DFT results

Crystal	Symmetry	Case	lab value	Functional	Remark	Result
VCo2Si3	R3m, #160	uniaxially strained by +0.5% along [0001]	-	PBEsol	-	D(E) averaged from about 0.2 eV below to about 0.2 eV above E_F 0.443 states/eV per atom; strain energy per atom 0.213 meV atom⁻¹; uniaxial stress σ (positive in tension) 1.301 GPa
La3Au3AsP2H3	R3, #146	-	-	TASK	-	calculated bandgap 0.82 eV
Co9AgCu2	P-1	-1% biaxial strain in the (001) plane	-	PBEsol	-	D(E) averaged from about 0.4 eV below to about 0.4 eV above E_F 1.181 states/eV per atom; spin polarization ratio near the Fermi energy -72.03 %; largest atomic spin magnetic moment 1.715 μB; strain energy per atom 1.932 meV atom⁻¹; mean in-plane stress (negative in compression) -2.876 GPa
MnFe5GeGa	Amm2	+0.5% uniaxial strain along [010]	-	HSE06	-	calculated bandgap 0.00 eV
TiSnPtTe6	Cm, #8	-1.2% biaxial strain parallel to (010)	-	r2SCAN+rVV10	-	longest Sn bond length in the first coordination shell 2.946 Å; out-of-plane strain ε_⊥ for the (010) orientation 0.544 %
PdTe (palladium monotelluride)	Fm-3m, #225	+1% biaxial strain parallel to (001)	-	PET-OMat-S (machine-learned potential)	-	lowest q = 0 optical phonon frequency ν_opt (minus sign if imaginary) 114.6 1/cm
Anh-B (Mg14Si5O24)	-	+2% biaxial strain parallel to (001)	-	optB86b-vdW	-	calculated bandgap 4.77 eV
Fe2S3 (iron(III) sulfide)	P-31c, #163	-	-	PBEsol	-	net magnetization 0.33 Bohr magnetons per atom
MnCr3Pt12	Im-3m, #229	-	-	MACE-MPA-0 (machine-learned potential)	-	average volume per atom 15.1 Å^3/atom
potarite (PdHg)	-	+1.5% shear deformation between [100] and [001]	-	PBEsol	-	lowest q = 0 optical phonon frequency ν_opt (minus sign if imaginary) 124.7 1/cm
LaAgGe2Al	I-4m2	-	-	PET-OMat-S (machine-learned potential)	without LO-TO splitting	ω_max(Γ) 238 1/cm
CuAl2O4	Fd-3m	at 9 GPa	CuAl2O4 (Fd-3m) at ambient pressure: volume 9.33 Å³/atom (diffraction)	r2SCAN	-	average volume per atom 9.0 Å^3/atom